{"compound": "VCl3", "space_group": "#148", "method": "optB86b-vdW", "magnetic moment [Bohr magnetons per atom]": 0.5}
{"compound": "AlB2-type CrB2", "space_group": "P6/mmm", "method": "rev-vdW-DF2", "remark": "in its own antiferromagnetic order", "magnetic moment [Bohr magnetons per atom]": 0.0}
{"compound": "Co3Al2Si3O12", "space_group": "#230", "method": "vdW-DF-cx", "remark": "in its own antiferromagnetic order", "magnetic moment [Bohr magnetons per atom]": 0.0}
{"compound": "delafossite CuCrO2", "method": "revPBE", "remark": "in its own antiferromagnetic order", "magnetic moment [Bohr magnetons per atom]": 0.0}
{"compound": "A15 Nb3Pb", "space_group": "#223", "method": "rev-vdW-DF2", "magnetic moment [Bohr magnetons per atom]": 0.0}
{"compound": "BaFe2Se3", "space_group": "#62", "method": "PBE+D3", "remark": "in its own antiferromagnetic order", "magnetic moment [Bohr magnetons per atom]": 0.0}
{"compound": "ZnCr2O4", "space_group": "Fd-3m", "method": "r²SCANh", "remark": "in its own antiferromagnetic order", "magnetic moment [Bohr magnetons per atom]": 0.0}
{"compound": "alpha-Dy", "method": "vdW-DF2", "remark": "4f moments left out", "magnetic moment [Bohr magnetons per atom]": 0.0, "experiment": "saturation moment per atom 10.33 μB"}
{"compound": "filled skutterudite PrFe4P12", "method": "PBE+D3", "remark": "4f moments left out", "magnetic moment [Bohr magnetons per atom]": 0.0}
{"compound": "1T-CrTe2", "space_group": "P-3m1", "method": "optB88-vdW", "magnetic moment [Bohr magnetons per atom]": 0.8, "experiment": "saturation moment per atom 0.7 μB (magnetisation)"}
{"compound": "CrSi", "space_group": "#198", "method": "LAK", "remark": "in its own antiferromagnetic order", "magnetic moment [Bohr magnetons per atom]": 0.0}
{"compound": "D03 Fe3Ga", "method": "r²SCANh", "magnetic moment [Bohr magnetons per atom]": 2.1}
{"compound": "GdRh2", "space_group": "#227", "method": "LAK", "magnetic moment [Bohr magnetons per atom]": 2.3, "experiment": "saturation moment per atom 2.27 μB (cubic Laves)"}
{"compound": "MnBr2", "space_group": "#164", "method": "BEEF-vdW", "remark": "in its own antiferromagnetic order", "magnetic moment [Bohr magnetons per atom]": 0.0}
{"compound": "paramelaconite (Cu4O3)", "method": "r²SCAN+rVV10", "remark": "in its own antiferromagnetic order", "magnetic moment [Bohr magnetons per atom]": 0.0}
{"compound": "NaCeP2Se6", "space_group": "#14", "method": "vdW-DF-cx", "magnetic moment [Bohr magnetons per atom]": 0.1}